DFT results

Calculations on Au2Ga2Se3Te (space group P3m1) with PBE+D3(BJ) yield a mean atomic volume of 24.5 A^3/atom.
With LAK, we obtain for W₃CrO₁₂ (space group P4/mmm, no. 123) a mean atomic volume of 13.5 A^3/atom.
With DFT-PBE, we obtain for AlVO₄ (space group I4̄m2, no. 119) a mean atomic volume of 10.4 A^3/atom.
Calculations on ordered In₀.₈₇₅Al₀.₁₂₅As (space group Pmm2, no. 25) (ε_biax = +3% in the (001) plane) with DFT-r2SCAN yield a mean atomic volume of 28.4 A^3/atom.
With SevenNet-0 (machine-learned potential), we obtain for SnWS₃Se (space group Ima2, no. 46) a mean atomic volume of 23.6 A^3/atom.
Calculations on In₂GaAs₃ (space group P6₃mc, no. 186) (ε_biax = -1% in the (0001) plane) with DFT (LDA) yield a mean atomic volume of 25.5 A^3/atom.
Calculations on ordered AlSe₀.₅S₀.₅ (space group Pmn2₁, no. 31) with RPBE yield a mean atomic volume of 26.5 A^3/atom.
Calculations on AlNbRu2 (space group P4/mmm) with DFT-PBE yield a mean atomic volume of 14.8 A^3/atom. Experiment gives AlNbRu2 (Fm-3m) a volume of 14.43 Å³/atom (diffraction).
Calculations on RuRhAl₂ (space group Pm, no. 6) with SevenNet-l3i5 (machine-learned potential) yield a mean atomic volume of 13.5 A^3/atom.
With DFT-PBEsol, we obtain for MgZnAsF (space group P6̄m2, no. 187) a mean atomic volume of 18.6 A^3/atom.
Calculations on PrNi₂Sb₂ (space group I4/mmm, no. 139) (at p = 1.5 GPa) with PET-OMat-S (machine-learned potential) (remark: not the ground state) yield a mean atomic volume of 20.2 A^3/atom.
With DFT-PBE, we obtain for ScBiTi2O6 (space group R3) a mean atomic volume of 12.2 A^3/atom.
With MACE-MPA-0 (machine-learned potential), we obtain for GeCS₄ (space group I4̄, no. 82) a mean atomic volume of 20.5 A^3/atom.
With PET-OMAD-S+D3(BJ) (machine-learned potential), we obtain for AlVSe4 (space group I-4) (+1.2% biaxial strain in the (001) plane) a mean atomic volume of 23.6 A^3/atom.
Calculations on ScSbTe₃ (space group Immm, no. 71) (at p = 4 GPa) with DFT-PBE yield a mean atomic volume of 28.5 A^3/atom.
With DFT-r2SCAN, we obtain for CaIrS₂O (space group Cmcm, no. 63) (at p = 7.5 GPa) a mean atomic volume of 15.2 A^3/atom.
Calculations on In₂TaVO₈ (space group Amm2, no. 38) (uniaxially strained by -1.2% along [010]) with MACE-MPA-0 (machine-learned potential) yield a mean atomic volume of 14.9 A^3/atom.
With revPBE, we obtain for ordered Na₀.₅K₀.₅Cl (space group P4/mmm, no. 123) a mean atomic volume of 30.3 A^3/atom.
Calculations on InAl₂N₃ (space group Cc, no. 9) (ε_biax = -2.25% in the (001) plane) with SevenNet-l3i5 (machine-learned potential) yield a mean atomic volume of 11.8 A^3/atom.
With GFN1-xTB (tight binding), we obtain for ordered InAs₀.₅P₀.₅ (space group P3m1, no. 156) (ε_biax = -1% in the (0001) plane) a mean atomic volume of 26.9 A^3/atom.
Calculations on cubic perovskite SrCoO3 (space group Pm-3m) (+0.5% biaxial strain in the (001) plane) with PET-OMat-S (machine-learned potential) yield a mean atomic volume of 11.6 A^3/atom. Experimentally, unstrained SrCoO3 (Pm-3m) has a volume of 11.23 Å³/atom (diffraction).
With DFT-PBEsol, we obtain for Ge₂BiSbTe₅ (space group P1, no. 1) (P1-ordered, unlike-pair fraction 56%) a mean atomic volume of 30.8 A^3/atom.
With DFT-PBE, we obtain for TiNbGe2 (space group Cmmm) a mean atomic volume of 16.6 A^3/atom.
With DFT-PBE, we obtain for Cr₂CN (space group P6̄m2, no. 187) (uniaxially strained by -4.5% along [0001]) a mean atomic volume of 8.0 A^3/atom.